First-principles data

orthorhombic TiMgO₃ (Cmcm) by MACE-MPA-0 (machine-learned potential) => B0 173 GPa [measured: TiMgO3 (R-3): bulk modulus = 161 GPa (single crystal, high-pressure single-crystal X-ray diffraction)]
monoclinic ordered Cs₁.₅K₀.₅AuAs₀.₅P₀.₅ (Pm) by r2SCAN => cell length a 6.479 Å, unit-cell parameter b 6.627 Å, cell parameter along the c axis 6.840 Å, crystallographic density Dx 5.619 g cm⁻³, average nearest-neighbor distance ⟨dNN⟩ 3.017 Å, ∠(a, c) of the conventional cell 109.3 degrees
Ti2ZnSn (I4/mmm) by r2SCAN => enthalpy of formation -0.33 eV atom⁻¹
B2 CaO by HSE06 => calculated lowest direct bandgap 4.842 eV [measured: CaO (NaCl structure, Fm-3m): smallest direct gap = 6.88 eV (2 K, at X)]
2H-SnS2 (P-3m1), +0.8% uniaxial strain along [11-20] by r²SCAN+D3(BJ) => average volume per atom 23.1 A^3/atom
tetragonal AlPd₃ (P4/mbm) by PBEsol => B0 185 GPa
tetragonal HgLiCsSe₂ (I4̄m2) by PBEsol+D3(BJ) => average volume per atom 25.9 A^3/atom
cubic Mo₃Ta₅ (Im3̄m) by MACE-MPA-0 (machine-learned potential) (remark: without LO-TO splitting) => highest phonon wavenumber at q = 0 (without LO–TO splitting) 197 cm-1
rhombohedral perovskite NiLaO₃ by MACE-MPA-0 (machine-learned potential) => average volume per atom 11.9 A^3/atom [measured: volume = 11.25 Å³/atom (diffraction)]
rhombohedral ZnCd₅SSe₅ (R3), (0001)-plane biaxial strain: +0.5% by r2SCAN (remark: without LO-TO splitting) => highest phonon wavenumber at q = 0 (without LO–TO splitting) 267 cm-1
Be2ZnSe3 (Cc), +3.6% biaxial strain in the (001) plane by r2SCAN => static dielectric constant κ 8.9
tetragonal Ni₂FeY₃ (P4/mmm) by MACE-MPA-0 (machine-learned potential) => B0 68 GPa
spinel ZnIn2O4 (Fd-3m) by r²SCAN+D4 => enthalpy of formation -1.80 eV atom⁻¹
trigonal V₂ZrBaO₈ (P3̄m1) by PET-OMat-S (machine-learned potential) => average volume per atom 17.5 A^3/atom
monoclinic CuBTeSe (Cc) by PBEsol (remark: doubtful) => static dielectric constant κ 11.9
tetragonal AlP (P4₂/mnm) by PBEsol (remark: without LO-TO splitting) => highest phonon wavenumber at q = 0 (without LO–TO splitting) 460 cm-1